Computed values

Crystal; Space group; System; Theory; Remark; Result; measured
L12 ScPd₃; -; -; LDA+SOC; -; formation energy -0.88 eV atom⁻¹; -
wurtzite indium monoarsenide; #186; -; DFT (PBEsol); without LO-TO splitting; ω_max(Γ) 211 cm-1; InAs (P63mc): highest zone-centre phonon 217.2 cm⁻¹ (nanostructure, 78 K, Raman scattering)
MgZnSe2; P3m1; -; PBEsol+D3; -; lowest Γ-point phonon frequency excluding acoustic modes (imaginary reported as negative) 42.34 cm-1; -
half-Heusler ZrCoSb; #216; -; DFT (PBEsol); without LO-TO splitting; ω_max(Γ) 238 cm-1; -
KSe₃Br; #160; -; DFT (PBEsol); doubtful; average electron effective mass 1.41 m_e; -
Ta-W-Mo-Al compound TaWMoAl; #216; -; DFT (r2SCAN); -; incompressibility 223 GPa; -
Pd3Cu3Sn2; P-6m2; -; DFT (r2SCAN); -; cell volume per atom 15.2 Å³ per atom; -
tungsten titanium carbide (WTiC₂); #115; -; DFT (r2SCAN); -; "ρλ perpendicular to the c-axis 10.00 10⁻¹⁶ Ω m²; ρ0λ along c 17.33 10⁻¹⁶ Ω m²"; -
aluminum tantalum carbide (AlTaC₂); #166; -; DFT (PBEsol); -; electron-phonon resistivity at 300 K 18.6 uOhm cm; -
Ni-Cu-Hg compound NiCu₂Hg; #123; -; DFT-LDA; -; Debye temperature from elastic constants 316.4 K; -
Heusler YAu₂In; #225; -; DFT (PBEsol); -; formation energy -0.74 eV atom⁻¹; -
zinc-blende InP; F-43m; -1.5% uniaxial strain along [001]; GFN1-xTB (tight binding); -; cell volume per atom 26.6 Å³ per atom; unstrained InP (F-43m): volume 25.03 Å³/atom (diffraction)
zirconium titanium nitride (Zr₂TiN₃); #164; -; DFT (PBEsol); -; theoretical energy gap 0.00 eV; -
ordered Al₀.₅In₀.₅Sb; #115; -; LAK; -; cell volume per atom 33.9 Å³ per atom; -
AlBNAs; #160; -2% biaxial strain in the (0001) plane; PET-OMat-S (machine-learned potential); -; cell volume per atom 12.3 Å³ per atom; -
ordered Cd₀.₅Zn₀.₅S; #115; -; GW (G0W0 from PBE); -; theoretical direct gap Eg,dir 2.389 eV; -
NaInO₂ (sodium indate); #166; +1% uniaxial strain along [0001]; DFT-LDA; -; average electron effective mass 0.27 m_e; -
W-Mo-Cu-Al compound WMoCuAl₅; #123; -; DFT (PBEsol); without LO-TO splitting; ω_max(Γ) 393 cm-1; -
rocksalt strontium monotelluride; #225; -; DFT (PBE); -; cell volume per atom 38.2 Å³ per atom; -
lead mercury oxide (PbHgO₂); #166; on the lattice of BaHgO2; HSE06@PBE; -; theoretical direct gap Eg,dir 3.120 eV; -
cubic mercury difluoride; -; -; DFT (PBEsol); -; incompressibility 102 GPa; bulk modulus 94.4 GPa (powder, high-pressure X-ray diffraction)
rocksalt titanium(IV) carbide; #225; -; DFT (PBEsol); -; "Voigt-Reuss-Hill Poisson ratio ν_VRH 0.217; longitudinal sound velocity vl (polycrystalline) 10.16 km s⁻¹; transverse wave speed cT in a polycrystalline solid 6.109 km s⁻¹; Debye temperature from elastic constants 937.4 K"; Poisson's ratio 0.19 (ceramic, 298 K, hot-pressed, pulse echo overlap), longitudinal speed of sound 10.09 km/s (ceramic, 96% dense, pulse-echo ultrasonic), transverse speed of sound 6.1 km/s (ceramic, 96% dense, pulse-echo ultrasonic), Debye temperature 935 K (single crystal, 295 K, from elastic constants, ultrasonic coherent pulse/cw velocities along [110])
PbHCl; P4/nmm; on the lattice of PbFCl; DFT (PBE); -; harmonic average of the effective mass of holes over crystal directions 0.464 m_e; -
TiB; Pnma; -; SevenNet-0 (machine-learned potential); -; cell volume per atom 10.6 Å³ per atom; volume 10.67 Å³/atom (diffraction)
CaCd2P2; P-3m1; -; PBE0@PBE; -; theoretical direct gap Eg,dir 2.338 eV; band gap 1.58 eV (powder, photoluminescence)
ordered Ge₀.₅Si₀.₅C; #115; +2% biaxial strain in the (100) plane; DFT (PBEsol); -; "lattice parameter c 4.541 Å; crystal density 4.518 g/cc; average nearest-neighbor distance 1.930 Å; smallest first-neighbour distance of germanium 1.979 Å; maximum distance from Ge to its first-shell neighbors 1.998 Å; εzz (z normal to the (100) plane) -0.594 %"; -
Zn3S2Se; I-4m2; -; mBJ; -; harmonic average of the effective mass of holes over crystal directions 0.516 m_e; -
WMoCSi; #25; -; PET-OMat-S (machine-learned potential); without LO-TO splitting; ω_max(Γ) 537 cm-1; -
wurtzite gallium monophosphide; #186; -; DFT (PBEsol); -; cell volume per atom 20.1 Å³ per atom; GaP (F-43m): volume 20.24 Å³/atom (diffraction)
pyrite-type rhodium disulphide; -; -; DFT (PBEsol); -; "density of states N(E) averaged over approximately EF ± 0.4 eV 0.702 states/eV per atom; G_Hill 58.67 GPa; Hill Young's modulus EH 155.6 GPa; stiffness matrix element C11 265.8 GPa; stiffness matrix element C12 90.74 GPa; stiffness matrix element C44 44.66 GPa"; -
scandium indium gallium nitride (ScInGaN₃); #156; -; DFT (PBEsol); -; "stiffness matrix element C13 101.0 GPa; stiffness matrix element C33 398.4 GPa; stiffness matrix element C44 94.87 GPa; Voigt-Reuss-Hill Poisson ratio ν_VRH 0.278; longitudinal sound velocity vl (polycrystalline) 7.119 km s⁻¹; transverse wave speed cT in a polycrystalline solid 3.948 km s⁻¹"; -
Ni-Ag-Ir compound NiAgIr₂; #123; -; DFT (r2SCAN); -; "ρλ perpendicular to the c-axis 5.116 10⁻¹⁶ Ω m²; ρ0λ along c 6.119 10⁻¹⁶ Ω m²; Voigt-Reuss-Hill Poisson ratio ν_VRH 0.341; longitudinal sound velocity vl (polycrystalline) 4.723 km s⁻¹; transverse wave speed cT in a polycrystalline solid 2.321 km s⁻¹; Debye temperature from elastic constants 321.9 K"; -